## Ru3LaSi2 [P6/mmm], Ca-on-La substitution, sublattice concentration 1/6
PBEsol results
remark: doubtful: the cells may differ in a second way, such as a distortion that only some of them made, so their differences needn't come from the stated change
density of states N(E) averaged over approximately EF ± 0.4 eV: 0.853 states/eV per atom

## NiAs-type VP [P63/mmc], (10-10) surface, 13.6 Å film
PBEsol results
E_vac − EF: 4.84 eV

## GaAlN2 [P3m1], (11-20) surface, 7.9 Å film
HSE06@PBE results
calculated band gap Eg: 3.42 eV

## Al2In2As2PSb [Amm2]
PBEsol results
polycrystalline longitudinal sound velocity: 4.673 km/s
transverse elastic wave velocity in the polycrystal: 2.560 km/s
ΘD (elastic): 286.0 K

## Al4AsPSb2 [Pm]
PBE+D3(BJ) results
remark: doubtful: it includes the strain energy of another functional's geometry
energy of mixing ΔE_mix (reference states: Al2AsSb and Al2PSb, both in space group R3m): 1.488 meV/atom

## NbTaO5 [P2/m]
HSEsol results
calculated maximum bandgap in the neighbourhood of the Fermi energy: 3.151 eV
calculated E_LUMO − E_HOMO: 3.151 eV

## CuBiSeO [P4/nmm]
MACE-MPA-0 (machine-learned potential) results
ΔEf: -0.74 eV per atom

## 4Hc-TaSe2 [P63mc], sheet, 4 layers
r²SCAN results
E_vac − EF: 5.56 eV
observed: TaSe2 (P63/mmc): work function = 5.5 eV (film, 4 layers, in-situ ultraviolet photoemission)

## Ti3Ca2O8 [C2/m]
PET-OMat-S+D3(BJ) (machine-learned potential) results
atomic volume: 12.3 A^3/atom

## AlN, 2D sheet
PBE results
ionization energy: 5.32 eV

## HfTiSi2 [Pmn21], (100) surface, 3.7 Å film
PBEsol results
E_vac − EF: 4.21 eV

## Cs2GeCl6 [Fm-3m], (111) surface, 22.8 Å film
LDA results
surface energy: 0.13 J/m^2

## GaTlGe2Te2 [R3m], neutral Ga vacancy, 24-atom supercell, elemental reference states
PET-OMat-S+D3(BJ) (machine-learned potential) results
E_f: 1.96 eV

## Ba2FeNbO6 [P4/mmm]
LDA results
remark: not the ground state
density of states N(E) averaged over approximately EF ± 0.4 eV: 0.234 states/eV per atom
spin polarisation near the Fermi level: -36.03 %
highest spin moment of any atom: 3.038 μ_B

## PbCdTe2 [R-3m]
SevenNet-0 (machine-learned potential) results
bulk modulus B: 40 GPa

## SiGe [Pmma], (001) surface, slab thickness 22.0 Å, H-passivated
LDA results
ionization energy: 4.61 eV

## wurtzite ZnO, (10-10) surface, 11.4 Å thin film
PBE0@PBE results
ionization energy: 7.76 eV
observed: ionisation energy = 7.82 eV ((10-10) face)

## CrSi2-type TaGe2, (0001) surface, 9.0 Å thin film
PBE results
density of states N(E) averaged over approximately EF ± 0.2 eV: 0.835 states/eV per atom

## rock-salt TiN [Fm-3m], (110) surface, 8.9 Å thin film
PBE results
E_vac − EF: 3.04 eV
observed: TiN (Fm-3m): work function = 3.74 eV (approximate value)

## AlGa2Sb3 [P3m1], Hg-on-Al substitution (site 1 of 2), sublattice concentration 1/6
PBE results
ΔE_sub: 0.89 eV

## Hf3CN2 [P-3m1]
PBE results
cell length a: 3.243 Å
unit cell dimension c: 7.925 Å
mass per unit volume: 13.24 g cm⁻³
average nearest-neighbor distance ⟨dNN⟩: 2.272 Å
shortest interatomic contact: 2.266 Å

## TiGeSi2N4O2 [P1]
r²SCAN0 results
calculated band gap Eg: 5.26 eV

## Al3PAsSb [P3m1]
HSE06 results
calculated maximum bandgap in the neighbourhood of the Fermi energy: 1.196 eV
calculated E_LUMO − E_HOMO: 1.196 eV

## Hg2Zn3S4Se [R3m]
r²SCAN results
hole effective mass (harmonic mean over directions): 0.320 m₀

## In6P4SbAs [Cm]
GFN1-xTB (tight binding) results
transverse elastic wave velocity in the polycrystal: 1.941 km/s
ΘD (elastic): 214.7 K

## Zn3CdO4 [P3m1]
HSE06@PBE results
calculated maximum bandgap in the neighbourhood of the Fermi energy: 1.766 eV
calculated E_LUMO − E_HOMO: 1.766 eV
observed: Zn3CdO4 (alloy, P63mc): band gap = 2.46 eV (film, near-band-edge luminescence)

## YLu2LaO6 [Pm]
SevenNet-l3i5+D3(BJ) (machine-learned potential) results
ΔEf: -3.61 eV per atom

## Pd2Pt2GeSi3 [Pm]
PBE results
density of states N(E) averaged over approximately EF ± 0.4 eV: 0.268 states/eV per atom

## Au [Fm-3m], neutral O interstitial defect, 27-atom supercell, elemental reference states
PBEsol results
remark: doubtful
E_f: 2.07 eV

## Ni2Co [P-3m1], (0001) surface, 12.0 Å thin film
EAM (force field) results
surface energy: 2.76 J/m^2

## willemite-II Si3N4 [I-43d], Bi-on-Si substitution, sublattice concentration 1/12
LAK results
total magnetic moment per cell: 1 μ_B
highest spin moment of any atom: 0.161 μ_B

## trigonal NaK3Se2O8, Nb-on-Se substitution, sublattice concentration 1/6
r²SCAN results
cell length a: 5.881 Å
unit cell dimension c: 7.544 Å
average distance from the dopant site to its 4 nearest neighbors: 1.845 Å
relative change in volume per atom: 2.317 %